compound & space group & system & method & remark & result & experiment \\
\hline
EuSrVO₄ & I4mm, #107 & uniaxial [100] strain of -1% & DFT-PBEsol & - & magnetic moment 1.11 Bohr magnetons per atom & - \\
PdSe & P4₂/m, #84 & - & DFT-PBEsol & - & computed E_g 0.00 eV & band gap 0.2 eV (thermal gap) \\
ReTe₂ & P6₃/mmc, #194 & - & SCAN & - & mean density of states in a window of roughly ±0.2 eV centred on E_F 0.778 states/eV per atom & - \\
HgZnSeTe & R3m & +1.2% biaxial strain in the (0001) plane & Stillinger-Weber (force field) & - & lowest zone-centre optic mode frequency (negative when imaginary) 56.40 cm^-1 & - \\
GaB₅N₄P₂ & Amm2, #38 & - & HSE06@PBE & - & computed E_g 1.52 eV & - \\
orthorhombic SiS₂ & Ibam, #72 & biaxially strained by +0.8% in the (001) plane & PBE+D3(BJ) & - & lowest zone-centre optic mode frequency (negative when imaginary) 79.11 cm^-1; ε_∞ (isotropic average) 4.191; static refractive index n(0) averaged over directions 2.047 & - \\
YScAl₂O₆ & I-42m, #121 & - & DFT (r2SCAN) & without LO-TO splitting & highest-frequency Γ mode without LO–TO splitting 826 cm^-1 & - \\
Mn₃CoP₄O₁₆ & Pm, #6 & - & PBE+U & - & unit-cell parameter a 4.884 Å; unit-cell edge length b 6.011 Å; unit-cell parameter c 9.804 Å; lattice angle β of the conventional cell 90.20 deg & - \\
Zr4Ti2NbN7 & R-3m & -1% biaxial strain in the (0001) plane & DFT-PBE & - & mean density of states in a window of roughly ±0.4 eV centred on E_F 0.388 states/eV per atom; E(ε) − E(0) 3.018 meV/atom; mean in-plane stress σ_∥ (positive = tensile) -4.429 GPa & - \\
HfZr & P-6m2, #187 & - & DFT-PBEsol & - & unit-cell parameter a 3.172 Å; unit-cell parameter c 5.054 Å; mass per unit volume 10.17 g/cc; ⟨d_NN⟩ 3.121 Å; closest interatomic contact involving zirconium 3.121 Å & - \\
VHI & P6₃/mmc, #194 & under 8 GPa pressure & DFT-PBEsol & - & magnetic moment 1.00 Bohr magnetons per atom & - \\
face-centered cubic Pt & - & - & rSCAN & - & mean density of states in a window of roughly ±0.2 eV centred on E_F 1.780 states/eV per atom; Fermi velocity averaged over the Fermi surface 4.258 10⁵ m/s; G_Hill 51.61 GPa; modulus of elasticity (Hill average) 145.6 GPa; stiffness matrix element C11 329.2 GPa; stiffness matrix element C12 243.3 GPa & shear modulus 64 GPa (approximate, sample dependent), Young's modulus 170 GPa (fcc), C11 346.7 GPa (cubic, single crystal), C12 254 GPa (extrapolated to 0 K) \\
GeSi11 & P3m1 & - & DFT-PBEsol & - & volume per atom 20.2 Å³/atom & - \\
Pb3ZrTi2O9 & Pmm2 & +1% biaxial strain in the (001) plane & DFT (r2SCAN) & - & maximum distance from O to its first-shell neighbors 2.142 Å & - \\
Ag2PdSn & Pm & -1% biaxial strain in the (001) plane & DFT-PBE & - & unit-cell parameter a 5.168 Å; unit-cell edge length b 4.701 Å; unit-cell parameter c 5.971 Å; mass per unit volume 10.09 g/cc; ⟨d_NN⟩ 2.879 Å; shortest Pd nearest-neighbour distance 2.854 Å & - \\
AuAg₃ & Pmmn, #59 & uniaxial [010] strain of -2.4% & DFT-PBEsol & doubtful & E(ε) − E(0) 3.883 meV/atom & - \\
Pt3In2 & P63/mmc & -2.25% uniaxial strain along [0001] & DFT-PBEsol & - & volume per atom 18.3 Å³/atom & - \\
TaNb₂WO₈ & Cmm2, #35 & - & MS2 & - & mean density of states in a window of roughly ±0.4 eV centred on E_F 0.387 states/eV per atom & - \\
AlBNP & Amm2, #38 & - & rVV10 & doubtful & mean density of states in a window of roughly ±0.4 eV centred on E_F 0.111 states/eV per atom & - \\
In₂TeS & Ima2, #46 & biaxially strained by -2.4% in the (001) plane & DFT-PBEsol & - & maximum distance from Te to its first-shell neighbors 2.814 Å; strain perpendicular to the (001) plane 2.212 % & - \\
La2FeAlO6 & P4/mmm & at 8 GPa & DFT-PBEsol & - & volume per atom 10.5 Å³/atom & - \\
CrMnO₄ & P2₁/m, #11 & - & PBE+U & - & magnetic moment 0.83 Bohr magnetons per atom & Mn0.5Cr0.5O2 (alloy, orthorhombically distorted rutile, CaCl2 type, Pnnm): saturation moment per atom 0.107 μB \\
14H-SiC & P3m1, #156 & biaxially strained by -0.8% in the (0001) plane & DFT-PBEsol & - & directionally averaged hole effective mass (harmonic mean) 0.745 m_0; E(ε) − E(0) 2.911 meV/atom; mean in-plane stress σ_∥ (positive = tensile) -4.929 GPa & unstrained SiC (6H, P63mc): hole mass 1 m_e (single overall value) \\
AlB2P3 & P3m1 & -0.5% uniaxial strain along [0001] & PW91 & doubtful: the gap is so narrow that the bands may be inverted & effective mass of electrons 0.39 m_0 & - \\